Simulation summary

| Crystal | Symmetry | Case | Functional | Remark | Result | lab value |
|---|---|---|---|---|---|---|
| rocksalt YN | Fm-3m | - | HSE06 | - | calculated smallest direct gap 1.512 eV | smallest direct gap = 1.45 eV (powder, optical absorption edge) |
| ScInN2 | R-3m | +5.4% shear strain between [0001] and [1-100] | optB86b-vdW | doubtful | hole effective mass (harmonic mean over directions) 0.419 m_0 | - |
| trigonal C1 Nb1 V1 | P3m1 | - | SCAN | - | N(E) within ~0.2 eV of EF 0.413 states/eV per atom; average electron speed at the Fermi level 2.619 10⁵ m/s | - |
| trigonal Al1 N2 Sc1 | P3m1 | - | PBEsol | doubtful | electron effective mass m* 0.81 m_0 | - |
| KH | Fm-3m | - | PBEsol | - | GH 11.13 GPa; E_Hill 26.70 GPa; elastic stiffness constant C11 32.12 GPa; elastic stiffness constant C12 6.13 GPa; elastic stiffness constant C44 10.04 GPa; Poisson's ratio (Voigt–Reuss–Hill average) 0.199 | - |
| cubic Au1 Ge1 Li2 | F-43m | - | PBEsol+D3(BJ) | - | N(E) within ~0.2 eV of EF 0.257 states/eV per atom; average electron speed at the Fermi level 9.755 10⁵ m/s | - |
| Na2HgO2 | I4/mmm | - | PBEsol | - | atomic volume 15.4 Å³ per atom | volume = 15.49 Å³/atom (diffraction) |
| hexagonal Sn | P6_3/mmc | - | PET-OMAD-S (machine-learned potential) | - | GH 17.37 GPa; E_Hill 45.70 GPa; elastic stiffness constant C11 65.51 GPa; elastic stiffness constant C12 30.83 GPa; elastic stiffness constant C13 27.01 GPa; elastic stiffness constant C33 70.95 GPa | Sn (I41/amd): Young's modulus = 55 GPa (polycrystal, rolled); Sn (β, I41/amd): shear modulus = 18 GPa |
| cubic P1 Sb3 Y4 | Pm-3m | - | PBEsol | - | density 5.765 g/cm3; nearest-neighbor distance averaged over all atoms 3.003 angstrom; a 6.005 angstrom; average distance between Sb and its 6 nearest neighbours 3.003 angstrom; average distance between P and its 6 nearest neighbours 3.003 angstrom | - |
| wurtzite AlN | P63mc | at 4 GPa | PBE | - | calculated smallest direct gap 4.227 eV | AlN (adamantine, P63mc) at ambient pressure: band gap = 6.2 eV (300 K) |
| D022 TaAl3 | I4/mmm | - | TPSS | - | N(E) within ~0.2 eV of EF 0.154 states/eV per atom; average electron speed at the Fermi level 3.511 10⁵ m/s | - |
| zinc-blende AlAs | F-43m | +0.5% uniaxial strain along [111] | HSE06@PBE | - | calculated band gap 2.08 eV | unstrained AlAs (F-43m): band gap = 2.16 eV |
| cubic Cl3 Cs1 Zn1 | Pm-3m | - | PBEsol+D3 | - | lowest zone-centre optic mode frequency (negative when imaginary) 58.10 cm⁻¹ | - |
| trigonal C2 Mo1 Ti1 | P-3m1 | - | PW91 | doubtful: it includes the strain energy of another functional's geometry | ΔEf -0.25 eV/atom | - |
| Pt | - | - | PBE | - | bulk modulus 251 GPa | bulk modulus = 278 GPa |
| zincblende CdS | F-43m | -1.2% equibiaxial strain in (001) | PET-MAD-S 1.6 (machine-learned potential) | - | atomic volume 25.2 Å³ per atom | unstrained CdS (F-43m): volume = 24.81 Å³/atom (diffraction) |
| AgCu2Sb | P-6m2 | on the lattice of InCu2Sb | vdW-DF-cx | - | N(E) within ~0.2 eV of EF 0.476 states/eV per atom; average electron speed at the Fermi level 8.121 10⁵ m/s | - |
| cubic Cs3 F4 K1 | Pm-3m | - | PBEsol | - | direction-averaged optical dielectric constant 2.323; long-wavelength refractive index n∞ averaged over polarisation directions 1.524; refractive index difference ne − no 0.000 | - |
| cubic Cu2 In1 Sc1 | Fm-3m | lattice fixed to that of TiCu2In | LDA (VWN) | - | calculated band gap 0.00 eV | - |
| fluorite CdF2 | - | +2.25% equibiaxial strain in (001) | PBEsol | without LO-TO splitting | highest phonon wavenumber at q = 0 (without LO–TO splitting) 319 cm⁻¹ | unstrained CdF2 (Fm-3m): highest zone-centre phonon = 315 cm⁻¹ (300 K, Raman scattering) |
| cubic Hf3 N4 V1 | Pm-3m | - | LDA (VWN) | not the ground state | net magnetic moment μ 0.17 μ_B/atom | - |
| rock-salt NaBr | Fm-3m | at 6 GPa | PBE | - | electron effective mass m* 0.30 m_0 | - |
| B3N2P | I-4m2 | - | PBEsol | without LO-TO splitting | highest phonon wavenumber at q = 0 (without LO–TO splitting) 1034 cm⁻¹ | - |
| NiCu2Zn | P4/mmm | - | PET-OMAD-S (machine-learned potential) | - | bulk modulus 158 GPa | - |
| cubic AlP | - | -1% uniaxial strain parallel to [001] | GW (G0W0@LDA) | - | calculated smallest direct gap 3.963 eV | unstrained AlP (zincblende, F-43m): smallest direct gap = 3.63 eV (at zone centre, extrapolated to 0 K) |
| antifluorite Li2Se | - | - | PBEsol+SOC | - | hole effective mass (harmonic mean over directions) 0.536 m_0 | - |
| TiTaB2 | P4/mmm | - | MACE-MPA-0 (machine-learned potential) | - | bulk modulus 237 GPa | - |
| orthorhombic Ge1 O8 Si3 | Immm | - | PBEsol | - | atomic volume 8.2 Å³ per atom | - |
| AlInP2 | P-4m2 | - | B3PW91 | - | calculated band gap 2.80 eV | Al0.5In0.5P (alloy, F-43m): smallest direct gap = 2.61 eV (film, 6e+17 carriers per cm³, p-type cladding layer in laser structure, photoreflectance) |
| tetragonal Pt1 Ta2 W1 | P4/mmm | - | PBE | - | N(E) within ~0.2 eV of EF 0.791 states/eV per atom; average electron speed at the Fermi level 3.844 10⁵ m/s | - |
| Cd1 Te1 | - | - | PBEsol | - | bulk modulus 41 GPa | bulk modulus = 44.5 GPa (zincblende) |
| trigonal C1 N1 V1 W1 | P3m1 | - | r2SCAN | - | ΔEf -0.67 eV/atom | - |